{"formula": "CaZn2Bi2", "sg": "P-3m1", "xc": "r²SCAN", "theoretical band gap [eV]": 0.00}
{"formula": "ScAgTe₂O₈", "sg": "#65", "xc": "HSEsol", "theoretical band gap [eV]": 0.77}
{"formula": "CaSc₂Zn₉ intermetallic", "sg": "#12", "case": "(100) surface, d_slab = 4.3 Å", "xc": "SG4", "theoretical band gap [eV]": 0.00}
{"formula": "MgPd₅Ag₄ intermetallic", "sg": "#123", "case": "(101) surface, d_slab = 6.2 Å", "xc": "HSE06", "theoretical band gap [eV]": 0.00}
{"formula": "hafnium nickel phosphide HfNiP", "sg": "#194", "xc": "HSE06", "theoretical band gap [eV]": 0.00}
{"formula": "Cu₂HgGeS₂Se₂", "sg": "#42", "xc": "HSE06", "theoretical band gap [eV]": 0.85}
{"formula": "copper indium sulfide CuInS₂", "sg": "#160", "case": "(11-20) surface, d_slab = 3.9 Å", "xc": "HSE06", "theoretical band gap [eV]": 2.50, "measured": "bulk CuInS2 (phase not stated): band gap 1.45 eV (photocathode material)"}
{"formula": "Rb₅H₃Cl₂(010)", "sg": "#12", "case": "d_slab = 6.5 Å", "xc": "HSE06", "remark": "doubtful: the cells may differ in a second way, such as a distortion that only some of them made, so their differences needn't come from the stated change", "theoretical band gap [eV]": 3.41}
{"formula": "iridium boride IrB₃", "sg": "#187", "case": "(11-20) surface, d_slab = 8.7 Å", "xc": "HSE06", "theoretical band gap [eV]": 0.00}
{"formula": "MgSc3Zn", "sg": "Cmcm", "case": "(110) surface, 9.1 Å film", "xc": "HSE06", "theoretical band gap [eV]": 0.00}
{"formula": "ruthenium oxide RuO₂", "sg": "#136", "case": "(110) surface, d_slab = 9.5 Å", "xc": "HSE06", "theoretical band gap [eV]": 0.00, "measured": "bulk RuO2 (P42/mnm): band gap 0 eV (a metal, no gap)"}
{"formula": "Co3Pt", "sg": "I4/mmm", "case": "(100) surface, 9.0 Å film", "xc": "HSEsol", "theoretical band gap [eV]": 0.00}
{"formula": "Pd₂AgSn intermetallic", "sg": "#225", "case": "(110) surface, d_slab = 6.8 Å", "xc": "HSE12", "theoretical band gap [eV]": 0.00}
{"formula": "hafnium aluminum arsenide Hf₆AlAs₂", "sg": "#189", "xc": "PBEsol", "theoretical band gap [eV]": 0.00}
{"formula": "Hf3N4", "sg": "Pnma", "xc": "evGW@r2SCAN", "theoretical band gap [eV]": 1.75, "measured": "Hf3N4 (cubic Th3P4 type, I-43d): band gap 1.8 eV (nearly direct; spectroscopy combined with theory, soft X-ray spectroscopy)"}
{"formula": "VCoNi intermetallic", "sg": "#44", "xc": "LDA", "theoretical band gap [eV]": 0.00}